KSi2BO6 (P212121): calculated and measured properties

Volume: calculated: r2SCAN+D3(BJ)-ATM 12.09 Å³/atom; DFT-r2SCAN 12.24 Å³/atom; DFT-PBEsol 12.29 Å³/atom; PET-OMat-S+D3(BJ) (machine-learned potential) 12.34 Å³/atom; PET-OMAD-S+D3(BJ) (machine-learned potential) 11.94 Å³/atom | lab: 12.23 Å³/atom (diffraction)